Calculated properties

According to PET-MAD-S 1.6 (machine-learned potential), monoclinic tungsten phosphide WP4 (No. 15) has a ΔHf of -0.31 eV/atom.

At the AM05 level, orthorhombic SnHgPbZnS4 (No. 25) shows a computed E_gap of 0.00 eV.

At the rVV10 level, rhombohedral TeS2 (No. 166) shows a computed E_gap of 0.19 eV.

At the PET-MAD-S 1.6 (machine-learned potential) level, rhombohedral Al6InP6As (No. 160) shows a ΔHf of -0.65 eV/atom.

According to Stillinger-Weber (force field), tetragonal HgCd4SeTe4 (No. 82) (-2.4% strain applied along the [110] axis) has a total energy per atom referenced to zero strain of 2.943 meV/atom and a uniaxial stress (+ tensile, − compressive) of -1.198 GPa.

At the rVV10 level, NaH2I (P21/m) shows a me* of 0.50 m₀.

According to MACE-MPA-0 (machine-learned potential), Cu3CdZn2S6 (P3m1) has a compression modulus of 66 GPa.

At the rVV10 level, NiSi2 (Fm-3m) (remark: without LO-TO splitting) shows an ω_max(Γ) of 301 cm⁻¹.

According to GLLB-SC, wurtzite MgTe (pressurized to 1 GPa) has a computed E_gap of 4.66 eV. Measurements on MgTe (β, wurtzite, P63mc) at ambient pressure find a band gap of 3.49 eV (direct).

At the DFT (r2SCAN) level, AgHgPSe4 (Pc) (remark: without LO-TO splitting) shows an ω_max(Γ) of 419 cm⁻¹.

At the hybrid DFT (HSE06) level, tetragonal V-Ni compound VNi (No. 129) shows an average DOS within approximately ±0.4 eV of the Fermi level of 0.559 states/eV per atom.

At the DFT (r2SCAN) level, AuCuIn2S4 (I-4) (remark: doubtful: the gap is so narrow that the bands may be crossed or inverted) shows a computed E_gap of 0.07 eV.

At the MACE-MPA-0 (machine-learned potential) level, tetragonal Bi2Ca2SrBaO (No. 107) shows a GH of 26.54 GPa, a modulus of elasticity (Hill average) of 64.89 GPa, a second-order elastic constant C11 of 70.83 GPa, a second-order elastic constant C12 of 29.17 GPa, a second-order elastic constant C13 of 19.75 GPa and a second-order elastic constant C33 of 71.77 GPa.

At the PET-OMAD-S (machine-learned potential) level, BaSb2O6 (P4/mmm) (+2% biaxial strain in the (001) plane, other dimensions held) shows a total energy per atom referenced to zero strain of 11.55 meV/atom and a mean in-plane stress σ∥ (positive = tensile) of 6.117 GPa.

According to DFT (r2SCAN), hexagonal potassium indium oxide KInO2 (No. 194) (+2% (11-20) biaxial strain, out-of-plane dimension fixed) has a static εr of 10.5.

At the MS1 level, Mg2HfZrN4 (P2/m) shows a mean atomic volume of 11.3 Å³/atom.

According to DFT (LDA), half-Heusler LiAlSn (F-43m) has a speed of sound (longitudinal, polycrystalline) of 4.935 km s⁻¹, an isotropic aggregate VS of 2.961 km s⁻¹ and a θD from the mean sound velocity of 353.5 K.

According to hybrid DFT (HSE06), BaSr2La3N3O3 (Cm) (remark: doubtful: it includes the strain energy of another functional's geometry) has a formation energy referenced to the R3m phases of BaLaNO and SrLaNO of 3.864 meV/atom.

According to optB88-vdW, tetragonal NbNO (No. 109) has a computed lowest direct bandgap of 1.399 eV. Experiment gives NbNO (P21/c) a band gap of 2.1 eV (film).

At the hybrid DFT (HSE06) level, monoclinic magnesium carbide Mg2C3 (No. 12) (+3.6% uniaxial deformation along [001], cell otherwise fixed) shows a nearest-neighbor distance averaged over all atoms of 1.706 Å, a shortest bond length from C to its first coordination sphere of 1.325 Å and a maximum first-shell C–neighbour separation r_max of 1.325 Å.

According to DFT (LDA), monoclinic In2CdGeSbAs3 (No. 8) (+1.5% strain applied along the [010] axis) has a mean atomic volume of 27.2 Å³/atom.

According to r2SCAN+D4, tetragonal aluminum telluride Al2Te5 (No. 87) has a relative permittivity εr (electronic contribution, averaged over directions) of 10.85 and a direction-averaged n(0) of 3.294.

According to hybrid DFT (HSE06), tetragonal strontium zinc sulfide Sr4ZnS5 (No. 139) has a ΔHf of -1.89 eV/atom.

According to AM05, tetragonal cesium rubidium magnesium selenide CsRbMgSe2 (No. 119) has a median optical transition energy E_med of 4.543 eV.

At the MS2 level, rhombohedral potassium lithium niobium oxide KLiNb2O6 (No. 146) shows a ΔHf of -2.66 eV/atom.

At the DFT (r2SCAN) level, trigonal W3Hf2CN4 (No. 156) shows a mean atomic volume of 10.8 Å³/atom.

According to hybrid DFT (HSE06), tetragonal nickel copper telluride NiCuTe (No. 129) has a compression modulus of 101 GPa.

At the DFT-PBEsol level, cubic Mg-Cu-Al compound MgCu4Al (No. 216) (remark: without LO-TO splitting) shows an ω_max(Γ) of 353 cm⁻¹.

According to DFT-PBEsol, AlB2-type VB2 (No. 191) has a mean atomic volume of 7.7 Å³/atom. In experiments on it, the volume is 7.82 Å³/atom (diffraction).

At the hybrid DFT (HSE06) level, orthorhombic calcium cadmium copper oxide CaCdCu4O6 (No. 25) shows a compression modulus of 81 GPa.

At the vdW-DF-cx level, trigonal La-Zn compound La2Zn3 (No. 164) (remark: without LO-TO splitting) shows an ω_max(Γ) of 244 cm⁻¹.

According to DFT (LDA), monoclinic GaSBr (No. 12) (with the lattice vectors of AlSBr) has a computed lowest direct bandgap of 2.146 eV.